DFT results

r2SCAN gives LiMgAg3Al intermetallic [I4/mmm] a net moment of 0.00 μB per atom. r2SCAN+U gives NiMnSiO5 [C2/c] a net moment of 0.12 μB per atom. r2SCAN gives Gd2O (gadolinium oxide) [Pn-3m] a net moment of 0.00 μB per atom. r2SCAN predicts that LaRuIr2Si2 (lanthanum ruthenium iridium silicide) [Imma] has a computed band gap of 0.00 eV. r2SCAN+U predicts that La6GaBr7 [Fm-3m] has an energy of formation of -1.65 eV per atom. r2SCAN+rVV10 gives AgBi2O2Cl3 [I4/mmm] a density of 6.92 g/cm³ and a cohesive energy of 3.50 eV/atom. r2SCAN+D4 gives AsP3S4 [R3m] a computed band gap of 1.72 eV. r2SCAN+rVV10 predicts that RbKGe2Cl6 [Pc] has an energy of formation of -1.53 eV per atom. r2SCAN gives FeCl3 [C2/m] a net moment of 0.00 μB per atom. r2SCAN predicts that UIrSi [Pnma] has an energy of formation of -0.83 eV per atom. r2SCAN predicts that IrZn6 intermetallic [Cmmm] has a density of 9.34 g/cm³, an energy above competing phases of 23 meV/atom, a cohesive energy of 2.47 eV/atom and a states at Fermi level of 0.29 per eV per atom. PBE predicts that bismuth oxide [C2] has a volume of 15.9 Å³ per atom. When Bi2O3 (P-421c) is measured, the volume is 16.91 Å³/atom (diffraction).